wolframite-type GaTaO₄, -0.5% strain applied along the [100] axis
functional: DFT (PBEsol)
average volume per atom: 10.6 A^3/atom

Cd₅SSe₃Te in R3m, +2.4% strain applied along the [11-20] axis
functional: DFT (r2SCAN)
average volume per atom: 29.5 A^3/atom

TaWInC in P-6m2
functional: r²SCAN+SOC
average volume per atom: 15.1 A^3/atom

NaSr₂O₆I in Fm-3m
functional: hybrid DFT (HSE06)
average volume per atom: 13.4 A^3/atom

TaCuGa₂ in P4/mmm
functional: r²SCAN+D3(BJ)-ATM
average volume per atom: 14.4 A^3/atom

NiAs-type PdTe, ε_biax = +1% in the (0001) plane
functional: DFT (PBEsol)
average volume per atom: 21.2 A^3/atom
measured: unstrained PdTe (P63/mmc): volume = 21.17 Å³/atom (diffraction)

RbCsAg3AuP2 in Cm
functional: DFT (PBEsol)
average volume per atom: 31.3 A^3/atom

β-Al2TiO5 in Cmcm, -1% uniaxial strain along [001]
functional: PET-OMAD-S+D3(BJ) (machine-learned potential)
average volume per atom: 10.0 A^3/atom

ZrTa2NbB4 in Pmm2
functional: DFT (r2SCAN)
average volume per atom: 11.8 A^3/atom

TlInS in Cmcm, ε_biax = -1.6% in the (001) plane
functional: DFT (PBEsol)
average volume per atom: 25.9 A^3/atom

MnAg₂AuS₄ in I-42m, ε_biax = +1% in the (001) plane
functional: r²SCAN+rVV10
average volume per atom: 21.2 A^3/atom

Ti₂W₃C₂N₃ in P3m1
functional: hybrid DFT (HSE06)
average volume per atom: 10.0 A^3/atom

IBr₃ in P-1, under 2 GPa pressure
functional: rVV10
average volume per atom: 31.4 A^3/atom

TiNiCuSi2 in I-4m2
functional: r²SCAN+rVV10
average volume per atom: 12.9 A^3/atom

ZrZnCoAl in F-43m
functional: vdW-DF2
average volume per atom: 15.9 A^3/atom

NaLi₂AcP₂ in P-3m1
functional: SCAN+rVV10
remark: doubtful: the cell isn't fully relaxed
average volume per atom: 20.0 A^3/atom

Rh2O3(II)-type In₂O₃, ε_biax = +4.5% in the (001) plane
functional: DFT (r2SCAN)
average volume per atom: 13.0 A^3/atom
measured: unstrained In2O3 (R-3c): volume = 12.61 Å³/atom (diffraction)

TeSbI in P2₁/m
functional: DFT (LDA)
average volume per atom: 35.0 A^3/atom
measured: TeSbI (C2/m): volume = 34.63 Å³/atom (diffraction)

Nb₄RuMo₃ in P4/mmm
functional: PET-MAD-S 1.6 (machine-learned potential)
average volume per atom: 16.6 A^3/atom

alpha-PbO2-type TiO₂
functional: DFT (PBEsol)
average volume per atom: 10.1 A^3/atom
measured: TiO2 (P42/mnm): volume = 10.41 Å³/atom (diffraction)

LiAg₄F₅ in I4/m
functional: DFT (r2SCAN)
average volume per atom: 12.7 A^3/atom

LaIrZn in P-6m2
functional: PET-MAD-S 1.6 (machine-learned potential)
average volume per atom: 21.7 A^3/atom

hexagonal ZnS
functional: DFT (r2SCAN)
average volume per atom: 19.6 A^3/atom
measured: volume = 19.81 Å³/atom (diffraction)

La₂CdSi in Pmmm
functional: MS-B86bl
average volume per atom: 27.4 A^3/atom